With AM05, we obtain for WC-type niobium(III) nitride (at 9 GPa) (remark: doubtful) an intraband plasma frequency ωp (E ∥ ab) of 1.861 eV and an unscreened plasma frequency along c of 1.556 eV. Experiment gives NbN (Fm-3m) a plasma energy of 7.17 eV (film, 295 K, Drude-Lorentz fit to published optical spectra) and a plasma energy of 9.15 eV (film, Drude-Lorentz fit to a published dielectric function).
Calculations on HfTe2 (P-3m1) with vdW-DF-C09 (remark: doubtful) yield an intraband plasma frequency ωp (E ∥ ab) of 3.149 eV.